Simulation summary

K$_8$SeO$_3$ (space group Pm$\bar{3}$m)
functional: DFT (PBE)
low-frequency dielectric constant: 11.7

CdHfBr$_6$ (space group R3)
functional: PBE+D3(BJ)
low-frequency dielectric constant: 9.2

Pb$_2$SnTiO$_6$ (space group Amm2)
functional: DFT (PBE)
low-frequency dielectric constant: 32.8
measured: Pb2SnTiO6 (alloy, P4mm): static permittivity 941 (298 K, capacitance bridge)

ZrGeO$_4$ (space group Cmmm)
functional: DFT (PBE)
remark: doubtful
low-frequency dielectric constant: 26.8

AuCl (space group P4$_2$/ncm)
functional: PBE+D3(BJ)
low-frequency dielectric constant: 6.0

ordered InGa$_{0.5}$Al$_{0.5}$O$_3$ (space group P$\bar{6}$m2)
functional: DFT (PBE)
low-frequency dielectric constant: 11.9

YPaO4 (space group I41/amd), +4.5% biaxial strain in the (001) plane, other dimensions held
functional: DFT (PBEsol)
low-frequency dielectric constant: 34.8

Ba2YNbO6 (space group Fm-3m), +0.75% uniaxial strain along [111]
functional: DFT (PBE)
low-frequency dielectric constant: 83.5
measured: unstrained Ba2YNbO6 (Fm-3m): static permittivity 33 (at 1 MHz)

Al2PAs (space group Pmn21), -0.8% biaxial strain in the (001) plane
functional: DFT (PBEsol)
low-frequency dielectric constant: 11.1

GaP (space group R-3m), +0.5% biaxial strain in the (11-20) plane
functional: r2SCAN meta-GGA
low-frequency dielectric constant: 12.3
measured: unstrained GaP (cubic, F-43m): static permittivity 11.1

ordered Mg$_{0.5}$Cd$_{0.5}$S (space group P3m1), keeping the MgCdSe$_2$ lattice
functional: DFT (PBE)
low-frequency dielectric constant: 10.4

ordered CdGe$_{0.5}$Si$_{0.5}$O$_3$ (space group R3), uniaxially strained by +0.8% along [0001]
functional: r2SCAN meta-GGA
low-frequency dielectric constant: 12.4

rocksalt AgCl (space group Fm$\bar{3}$m), uniaxially strained by +0.8% along [001]
functional: DFT (PBE)
low-frequency dielectric constant: 15.6
measured: unstrained AgCl (rock salt (B1), Fm-3m): static permittivity 12.3 (at 1 MHz)

Na$_2$Be$_3$S$_4$ (space group P$\bar{6}$m2), (0001) in-plane biaxial strain of +2.4%, no out-of-plane cell relaxation
functional: DFT (PBEsol)
low-frequency dielectric constant: 7.2

tetragonal perovskite BaTiO$_3$, -1.5% isotropic strain within the (001) plane
functional: DFT (PBEsol)
low-frequency dielectric constant: 97.8
measured: unstrained BaTiO3 (P4mm): static permittivity 1700 (ceramic, 298 K)

ordered Ta$_{0.5}$Nb$_{0.5}$N (space group Imm2)
functional: DFT (PBEsol)
remark: doubtful
low-frequency dielectric constant: 25.2